Q: What does Stillinger-Weber (force field) give for CdHg₃Zn₄Se₈ (space group P3m1, no. 156) (-0.8% biaxial strain in the (10-10) plane)?
A: The energy relative to the unstrained cell is 1.026 meV/atom and the mean in-plane stress, positive in tension is -0.808 GPa.

Q: What does hybrid DFT (HSE06) give for Hf₂BAs (space group Cmcm, no. 63) (remark: without LO-TO splitting)?
A: The top optical phonon is 497 cm-1.

Task: estimate the DFT (PBEsol) result for Ni₆Pd₂Sn₃Sb (space group Pmm2, no. 25).
Answer: density of states within about 0.4 eV of the Fermi level 0.650 states/eV per atom

Q: What does LDA+SOC give for FeIr3 (space group I4/mmm)?
A: The density of states within about 0.2 eV of the Fermi level is 1.280 states/eV per atom, the largest spin moment on one atom is 2.039 μB and the largest orbital moment on one atom, in size is 0.098 μB.

Task: estimate the DFT (r2SCAN) result for MoSiGe (space group P3212) (+1.5% biaxial strain in the (11-20) plane).
Answer: lattice constant a 4.739 Å, lattice constant c 6.780 Å, density 7.516 g/cm³, mean distance to the nearest neighbour 2.629 Å, shortest distance from Ge to its first shell of neighbours 2.625 Å and longest distance from Ge to its first shell of neighbours 2.787 Å

Q: What does TASK give for HP1-SiS₂ (+2.4% shear strain between [010] and [100])?
A: The hole mass (harmonic mean over directions) is 1.942 m_e.

Task: estimate the DFT (r2SCAN) result for BaBiO₃ (space group P1̄, no. 2) (remark: doubtful: the gap is so narrow that the bands may be crossed or inverted).
Answer: calculated smallest direct gap 1.059 eV

Q: What does hybrid DFT (HSE06) give for CsAuF₆ (space group R3̄, no. 148)?
A: The volume is 19.4 Å³/atom.

Task: estimate the hybrid DFT (HSE06) result for Sc₃HfCd₄ (space group P4/mmm, no. 123).
Answer: energy of formation -0.22 eV/atom

Q: What does rev-vdW-DF2 give for ZrTe₂ (space group R3̄m, no. 166)?
A: The bulk modulus is 26 GPa.

Task: estimate the HSE12 result for CaYPd₄Si₂P₂ (space group P4mm, no. 99) (+3% uniaxial strain along [110]).
Answer: density of states within about 0.2 eV of the Fermi level 0.258 states/eV per atom

Q: What does DFT (r2SCAN) give for In₂GaAlSb₂As₂ (space group Cm, no. 8) (-0.8% uniaxial strain along [001])?
A: The volume is 28.5 Å³/atom.

Q: What does DFT (r2SCAN) give for V₃WCN₂ (space group Imm2, no. 44) (+2.4% biaxial strain in the (010) plane)?
A: The density of states within about 0.2 eV of the Fermi level is 0.610 states/eV per atom and the mean in-plane stress, positive in tension is 15.54 GPa.

Experimentally, GaSe (P63/mmc) at ambient pressure has a volume of 24.13 Å³/atom (diffraction).
Q: What does HSE06+D3 give for gamma-GaSe (at 4.5 GPa)?
A: The volume is 22.2 Å³/atom.

Task: estimate the PBEsol+D3(BJ) result for RbMgBiCl₆ (space group P312, no. 149) (at 3 GPa).
Answer: volume 26.5 Å³/atom

Q: What does DFT (PBEsol) give for Cd2AlIn3Se8 (space group R-3m) (remark: without LO-TO splitting)?
A: The top optical phonon is 287 cm-1.